DFT results

At the TPSSh level, Al2Ga2As2PSb [P2, no. 3] shows a volume per atom of 23.8 Å³/atom. According to DFT (r2SCAN), α-Si3N4 [P31c, no. 159] (+4.5% biaxial strain in the (11-20) plane) has a volume per atom of 11.1 Å³/atom. Measurements on unstrained Si3N4 (P31c) find a volume of 10.49 Å³/atom (diffraction). At the r²SCAN+SOC level, LuAu4Sn [P6/mmm] shows a volume per atom of 20.0 Å³/atom. According to DFT-PBEsol, AuFe4Zr [F-43m, no. 216] has a volume per atom of 13.2 Å³/atom. At the DFT (r2SCAN) level, ZnHg3MgTe5 [R3m, no. 160] shows a volume per atom of 33.7 Å³/atom. At the DFT (r2SCAN) level, ZnGePAs [Cc, no. 9] shows a volume per atom of 21.2 Å³/atom. At the OFR2 level, TiGe [Cmcm, no. 63] shows a volume per atom of 17.6 Å³/atom. At the DFT-PBEsol level, CoHf2 [P-3m1, no. 164] shows a volume per atom of 17.3 Å³/atom. According to DFT-PBEsol, GaVHf [P4/nmm, no. 129] has a volume per atom of 16.4 Å³/atom. According to PET-MAD-S 1.6 (machine-learned potential), GaSrSi [I4_1md, no. 109] has a volume per atom of 23.3 Å³/atom. At the SCAN level, AgGa3As2Se2 [P-4m2] (-1.2% biaxial strain in the (110) plane) shows a volume per atom of 23.5 Å³/atom. At the PET-OMat-S (machine-learned potential) level, Ga3AlAs3Sb [R3m] shows a volume per atom of 25.3 Å³/atom. At the GFN1-xTB (tight binding) level, Al2GaPAs2 [Immm, no. 71] shows a volume per atom of 17.4 Å³/atom. At the DFT (LDA) level, In2SbBi [I-42d, no. 122] shows a volume per atom of 35.1 Å³/atom. At the DFT-PBEsol level, Al2GaLa2Ge [P-6m2, no. 187] (+1% biaxial strain in the (0001) plane) shows a volume per atom of 23.6 Å³/atom. According to DFT-PBEsol, NiSbTe [Pmn2_1, no. 31] has a volume per atom of 21.3 Å³/atom. According to MACE-MPA-0 (machine-learned potential), CaFeS2O8 [C2/m] has a volume per atom of 13.4 Å³/atom. According to PET-OMat-S (machine-learned potential), Pd2PtMg [P4/mmm, no. 123] has a volume per atom of 15.6 Å³/atom. According to r²SCAN-L, NbAlO4 [F-43m, no. 216] has a volume per atom of 23.6 Å³/atom. According to DFT (r2SCAN), Ga2PdRu [Fm-3m, no. 225] has a volume per atom of 13.9 Å³/atom. According to SCAN, VZr3Hf2N6 [P-62m, no. 189] has a volume per atom of 11.4 Å³/atom. According to hybrid DFT (HSE06), CuV5 [Cmmm, no. 65] has a volume per atom of 12.9 Å³/atom. According to DFT (r2SCAN), PtS [P42/mmc] (-0.8% biaxial strain in the (110) plane) has a volume per atom of 18.6 Å³/atom. In experiments on unstrained PtS (P42/mmc), the volume is 18.36 Å³/atom (diffraction). At the r²SCAN+SOC level, HgPb3SeTe3 [Amm2, no. 38] shows a volume per atom of 33.9 Å³/atom. At the BEEF-vdW level, 1T-ZrTe2 (+3% uniaxial strain along [11-20]) shows a volume per atom of 32.6 Å³/atom. At the DFT-PBEsol level, Al3Mo [Fmmm, no. 69] shows a volume per atom of 14.8 Å³/atom. In the lab, Al3Mo (Cm) shows a volume of 15.11 Å³/atom (diffraction). According to HISS, MnCr3Hf2 [R-3m, no. 166] has a volume per atom of 14.1 Å³/atom. According to DFT-PBEsol, Sc3C2 [R-3c, no. 167] has a volume per atom of 14.9 Å³/atom. According to sX-LDA, NbAgRb2O4 [I-42m, no. 121] has a volume per atom of 19.5 Å³/atom. At the hybrid DFT (HSE06) level, Hf2Ru [P-3m1] shows a volume per atom of 18.4 Å³/atom. At the AM05 level, BaMg2Au2 [I4/mmm] shows a volume per atom of 24.7 Å³/atom. At the PET-OMAD-S+D3(BJ) (machine-learned potential) level, CsNa2SbSeS3 [Cm] shows a volume per atom of 27.1 Å³/atom.